Computed values

TaRh6Pt5 (Cmmm), neutral Rh vacancy (next to 7 Pt, 4 Rh and 1 Ta), 36-atom cell by r²SCAN → density of states within about 0.4 eV of the Fermi level 1.096 states/eV per atom
palladium copper germanide (Pd6Cu5Ge) (Cmmm) by HSE06 → density of states within about 0.4 eV of the Fermi level 0.181 states/eV per atom
gold copper silicide (AuCu4Si) (C2/m) by r²SCAN+SOC → density of states within about 0.4 eV of the Fermi level 0.327 states/eV per atom
tantalum gallium carbide (Ta3GaC2) (P63/mmc), neutral point defect V_{C}, 48-atom simulation cell by HISS → density of states within about 0.4 eV of the Fermi level 0.208 states/eV per atom
CaY3Ag4 intermetallic (P4/mmm), neutral point defect C_{i}, 32-atom simulation cell by PBEsol → density of states within about 0.4 eV of the Fermi level 0.672 states/eV per atom
La5As4Bi (R-3m), neutral point defect V_{La} (site 1 of 3), 40-atom simulation cell by PBEsol → density of states within about 0.4 eV of the Fermi level 0.453 states/eV per atom
FePt6Pd intermetallic (P4/mmm), neutral point defect V_{Pd}, 32-atom simulation cell by BEEF-vdW → density of states within about 0.4 eV of the Fermi level 1.093 states/eV per atom, spin polarisation near the Fermi level -12.05 %, largest spin moment on one atom 3.265 μB
GaV2C MAX phase by TM → density of states within about 0.4 eV of the Fermi level 0.565 states/eV per atom
WPd12Sn3 intermetallic (P4/mmm), neutral point defect W_{Pd} (site 1 of 5), 32-atom simulation cell by N12 → density of states within about 0.4 eV of the Fermi level 0.542 states/eV per atom
zirconium titanium molybdenum carbide (Zr2Ti2MoC4) (Cm) by PBEsol → density of states within about 0.4 eV of the Fermi level 0.448 states/eV per atom, energy of mixing from Ti4MoC4 and Zr4MoC4 in the I4/m structure 55.98 meV/atom
ordered In4.5Ga0.5Sn (Pmmm) by r²SCAN (remark: doubtful: the k-mesh, or the interpolation on it, may be too coarse) → density of states within about 0.4 eV of the Fermi level 0.368 states/eV per atom
RhAg2Zn3 intermetallic (P4/mmm) by PBEsol → density of states within about 0.4 eV of the Fermi level 0.263 states/eV per atom, shear modulus (Hill average) 46.56 GPa, Young's modulus (Hill average) 124.8 GPa, elastic constant C11 178.5 GPa, elastic constant C12 108.1 GPa, elastic constant C13 115.7 GPa
scandium selenide (Sc8Se) (P-62m), neutral point defect Sc_{i}, 27-atom simulation cell by PBEsol → density of states within about 0.4 eV of the Fermi level 1.267 states/eV per atom
Ta3In intermetallic (Pm-3n) by r²SCAN → density of states within about 0.4 eV of the Fermi level 1.152 states/eV per atom
hafnium titanium nitride (Hf3Ti4N7) (I4mm) by HSE12s → density of states within about 0.4 eV of the Fermi level 0.318 states/eV per atom
platinum cobalt oxide (PtCoO2) (R-3m), point defect P_{O}, 1/14 substitution by PBEsol → density of states within about 0.4 eV of the Fermi level 0.583 states/eV per atom
Ba3Pt7Sn2 (C2/m), neutral Ba vacancy (20-fold site), 36-atom cell by HSE06 → density of states within about 0.4 eV of the Fermi level 0.315 states/eV per atom
tantalum niobium vanadium carbide (Ta4NbV3C8) (Pmm2) by r²SCAN → density of states within about 0.4 eV of the Fermi level 0.421 states/eV per atom
PtNiCu2Al6 (Cm) by SCAN+rVV10 → density of states within about 0.4 eV of the Fermi level 0.215 states/eV per atom
Sc4FeCo3 intermetallic (I4/mmm), point defect Ga_{Co} (site 1 of 2), 1/12 substitution by HSE12s → density of states within about 0.4 eV of the Fermi level 0.280 states/eV per atom
Al5Nb12SiC6 (P-62m) by r²SCAN → density of states within about 0.4 eV of the Fermi level 0.351 states/eV per atom, energy of mixing from Nb2AlC and Nb2SiC in the P63/mmc structure 7.393 meV/atom
MnCo2Ge (Fm-3m) by HSEsol → density of states within about 0.4 eV of the Fermi level 0.363 states/eV per atom, spin polarisation near the Fermi level -6.60 %, largest spin moment on one atom 3.556 μB; vs measured: ordered moment 3.25 μB (for Mn, XMCD)
niobium manganese germanide (Nb2Mn3Ge) (P63/mmc), point defect Bi_{Ge}, 25% Bi doping by r²SCAN → density of states within about 0.4 eV of the Fermi level 0.831 states/eV per atom, spin polarisation near the Fermi level -5.13 %, net spin moment of the cell 20.45 μB, largest spin moment on one atom 2.315 μB
MoAl4 (P1), Si substituting for Al (site 2 of 7), 1 in 24 by PBEsol (remark: doubtful: it relaxed to a cell whose proportions differ from the given one's by over 8%) → density of states within about 0.4 eV of the Fermi level 0.307 states/eV per atom